Computed values

We ran GGA-PBEsol on monoclinic ordered Ba0.25Sr0.25Ca0.5S2 (space group P2) and found that its formation energy is -1.4 eV atom⁻¹.
When orthorhombic AuPt2Y2 (space group Immm) is calculated with r2SCAN+rVV10, the average volume per atom is 21 Å3/atom.
When monoclinic Ag3NiPd (space group P2/m) (at 8 GPa) is calculated with DFT-LDA, the magnetic moment is 0.0 μB/atom.
When SrTlO6I (space group P312) is calculated with GGA-PBEsol (remark: doubtful), the hole eff. mass (directional harmonic avg.) is 5.285 m0.
When rhombohedral ordered Mg0.8Zn0.2Se (space group R3m) is calculated with GGA-PBEsol, the elastic tensor component C33 is 85.10 GPa, the elastic tensor component C44 is 13.60 GPa, the Voigt-Reuss-Hill Poisson ratio ν_VRH is 0.351, the longitudinal wave velocity of the polycrystalline aggregate is 4.449 km/s, the transverse wave speed cT in a polycrystalline solid is 2.131 km/s and the Debye temperature (elastic) is 242.8 K.
We ran GGA-PBEsol on orthorhombic MgO3Ti (space group Cmc21) (remark: doubtful: two programs disagree under PBEsol) and found that its total (electronic + ionic) dielectric constant is 335. Experimentally, MgO3Ti (R-3) has a static permittivity of 16.
We ran MACE-MPA-0 (machine-learned potential) on orthorhombic Cu2S2SiTe (space group Imm2) and found that its largest normal-mode wavenumber at the simulation cell's Brillouin-zone center is 451.0 cm⁻¹.
We ran MACE-MPA-0+D3(BJ) (machine-learned potential) on trigonal AsBaHZn (space group P3m1) and found that its average volume per atom is 20 Å3/atom.
We ran DD-r2SCANH on monoclinic H2O4S (space group C2/c) (at 6 GPa) and found that its calculated Eg^dir is 11.94 eV.
When cubic ordered Ti0.5Zr0.5Zn (space group Fm-3m) (on the lattice of HfZrZn2) is calculated with revTPSS (remark: doubtful), the average electron speed at the Fermi level is 2.536 10⁵ m/s.
We ran GGA-PBEsol on Ag2CuSn (space group P4/mmm) and found that its average volume per atom is 17 Å3/atom.
When Mo2N (space group R-3m) is calculated with HSE06 hybrid DFT, the DOS near EF (about ±0.2 eV) is 0.389 states/eV per atom and the average electron speed at the Fermi level is 4.975 10⁵ m/s.
When rhombohedral NbTa2V3 (space group R-3m) is calculated with DFT-LDA, the DOS near EF (about ±0.2 eV) is 1.154 states/eV per atom.
We ran HSE06 hybrid DFT on rhombohedral Cu2LiSr (space group R-3m) (remark: doubtful) and found that its DOS near EF (about ±0.2 eV) is 0.271 states/eV per atom.
When monoclinic AcRb2Te4Y (space group P2/m) is calculated with GGA-PBEsol, the bulk modulus is 27 GPa.
When V2O5 (space group Fdd2) is calculated with HSE06 hybrid DFT, the calculated band gap Eg is 4.4 eV. Measurements on V2O5 (Pmmn) find a band gap of 2.06 eV (powder, diffuse reflectance).
We ran PET-OMAD-S+D3(BJ) (machine-learned potential) on InGaAlP3 (space group C2221) and found that its average volume per atom is 21 Å3/atom.
We ran r2SCAN meta-GGA on tetragonal B3CCo8 (space group P422) (remark: doubtful) and found that its formation energy is 0.0 eV atom⁻¹.
When tetragonal BaRu2Sn2 (space group I4/mmm) is calculated with r2SCAN+rVV10, the average volume per atom is 24 Å3/atom.
We ran r2SCAN meta-GGA on monoclinic CdTe5 (space group P2/m) and found that its formation energy is -0.1 eV atom⁻¹.
When tetragonal IrPtSn4 (space group P4/mmm) (+1.6% biaxial strain in the (001) plane) is calculated with SG4, the average volume per atom is 22 Å3/atom.
When trigonal AsBaO6Sb (space group P312) (at 16 GPa) is calculated with WC, the calculated Eg^dir is 4.033 eV.
We ran OFR2 on tetragonal CoO (space group P42/mmc) (on the lattice of CrO) and found that its DOS near EF (about ±0.2 eV) is 0.896 states/eV per atom, its average electron speed at the Fermi level is 1.499 10⁵ m/s, its spin polarisation in the vicinity of the Fermi level is -60.00 % and its maximum atom-resolved spin moment is 1.224 μ_B. In experiments on unstrained CoO (rock salt, Fm-3m), the ordered moment is 3.8 μB (for Co).
When tetragonal AgNbZn2 (space group P4/mmm) is calculated with PET-OMAD-S (machine-learned potential) (remark: without LO-TO splitting), the highest Γ-point phonon frequency is 222 cm⁻¹.